DFT results

1. rhombohedral AgCuF6 [R-3, rhombohedral]: DFT-PBEsol (remark: without LO-TO splitting) top zone-centre optical mode 532 cm^-1
2. tetragonal Al4PNSb2 [P-4m2, tetragonal]: DFT-r2SCAN (remark: without LO-TO splitting) top zone-centre optical mode 461 cm^-1
3. hexagonal Ta4ZnC2P [P-6m2, hexagonal]: DFT-HSE06 (remark: without LO-TO splitting) top zone-centre optical mode 675 cm^-1
4. In2Al2P3As [R3m]: GFN1-xTB (tight binding) (remark: without LO-TO splitting) top zone-centre optical mode 389 cm^-1
5. rhombohedral LiSnAs [R-3m, rhombohedral]: PET-OMAD-S (machine-learned potential) (remark: without LO-TO splitting) top zone-centre optical mode 330 cm^-1
6. pseudobrookite Sc2TiO5: DFT-PBEsol (remark: without LO-TO splitting) top zone-centre optical mode 763 cm^-1
7. rhombohedral Sr2CuO2I [R-3m, rhombohedral]: PET-OMAD-S (machine-learned potential) (remark: without LO-TO splitting) top zone-centre optical mode 641 cm^-1
8. trigonal TlCdPCl6 [P312, trigonal]: DFT-PBEsol (remark: without LO-TO splitting) top zone-centre optical mode 295 cm^-1
9. orthorhombic InGa2AlAs4 [Amm2, orthorhombic]: DFT-HSE06 (remark: without LO-TO splitting) top zone-centre optical mode 356 cm^-1
10. YMn2Cu [R3m], on the lattice of YMn2Zn: MACE-MPA-0 (machine-learned potential) (remark: without LO-TO splitting) top zone-centre optical mode 221 cm^-1
11. monoclinic ordered GaP0.4As0.6 [C2, monoclinic]: DFT-PBEsol (remark: without LO-TO splitting) top zone-centre optical mode 362 cm^-1
12. Nb2GaAl3 [R-3m], at 6 GPa: DFT-PBEsol (remark: without LO-TO splitting) top zone-centre optical mode 571 cm^-1
13. hexagonal Sc2TiO [P63/mmc, hexagonal]: DFT-HSE06 (remark: without LO-TO splitting) top zone-centre optical mode 379 cm^-1
14. CdIn2SiO6 [R3]: DFT-r2SCAN (remark: without LO-TO splitting) top zone-centre optical mode 703 cm^-1
15. full-Heusler NbFe2Al [Fm-3m, cubic], biaxially strained by +1% in the (110) plane: DFT-r2SCAN (remark: without LO-TO splitting) top zone-centre optical mode 350 cm^-1
16. ilmenite-type ZnTiO3 [R-3, rhombohedral], +0.75% strain applied along the [0001] axis: r²SCAN+D3(BJ)-ATM (remark: without LO-TO splitting) top zone-centre optical mode 708 cm^-1
17. rhombohedral CaHgI2 [R-3m, rhombohedral], biaxially strained by +1.5% in the (11-20) plane: DFT-r2SCAN (remark: without LO-TO splitting) top zone-centre optical mode 210 cm^-1
18. Zn2CdHgS3Se [Pm], +2.4% biaxial strain in the (001) plane, other dimensions held: DFT-HSE06 (remark: without LO-TO splitting) top zone-centre optical mode 288 cm^-1
19. hexagonal InS [P-6m2, hexagonal]: rVV10 (remark: without LO-TO splitting) top zone-centre optical mode 277 cm^-1; vs experiment: InS (Pnnm): highest zone-centre phonon = 317.6 cm⁻¹ (single crystal, 300 K, Raman scattering)
20. rhombohedral Hf2GaZn3 [R-3m, rhombohedral]: DFT-PBEsol (remark: without LO-TO splitting) top zone-centre optical mode 297 cm^-1
21. tetragonal AuCu2PSe4 [I-42m, tetragonal]: DFT-r2SCAN (remark: without LO-TO splitting) top zone-centre optical mode 353 cm^-1
22. tetragonal Zn4Sb2IBr [I-4, tetragonal]: PET-OMAD-S (machine-learned potential) (remark: without LO-TO splitting) top zone-centre optical mode 243 cm^-1
23. Ta2WCo [Fm-3m]: AM05 (remark: without LO-TO splitting) top zone-centre optical mode 203 cm^-1
24. monoclinic Ga2Al3O8 [C2/m, monoclinic], biaxially strained by +1% in the (010) plane: DFT-r2SCAN (remark: without LO-TO splitting) top zone-centre optical mode 771 cm^-1
25. cubic Y2CuPd [Fm-3m, cubic]: PET-MAD-S 1.6 (machine-learned potential) (remark: without LO-TO splitting) top zone-centre optical mode 168 cm^-1
26. rhombohedral MgCN2 [R-3m, rhombohedral], biaxially strained by +1% in the (0001) plane: DFT-r2SCAN (remark: without LO-TO splitting) top zone-centre optical mode 2131 cm^-1
27. trigonal ZrSn3S4Se4 [P3m1, trigonal]: r²SCAN+D3(BJ) (remark: without LO-TO splitting) top zone-centre optical mode 336 cm^-1
28. orthorhombic CsAgO2 [Pmmm, orthorhombic]: DFT-PBEsol (remark: without LO-TO splitting) top zone-centre optical mode 551 cm^-1
29. hexagonal LaC8 [P6/mmm, hexagonal]: DFT-PBEsol (remark: without LO-TO splitting) top zone-centre optical mode 1517 cm^-1
30. orthorhombic PtZn2Cu [Cmmm, orthorhombic]: HISS (remark: without LO-TO splitting) top zone-centre optical mode 229 cm^-1
31. Mo2NiGa [F-43m], on the lattice of Fe2NiGa: DFT-HSE06 (remark: without LO-TO splitting) top zone-centre optical mode 312 cm^-1
32. LuNi2Si2 [I4/mmm], -2% uniaxial strain along [100]: DFT-r2SCAN (remark: without LO-TO splitting) top zone-centre optical mode 428 cm^-1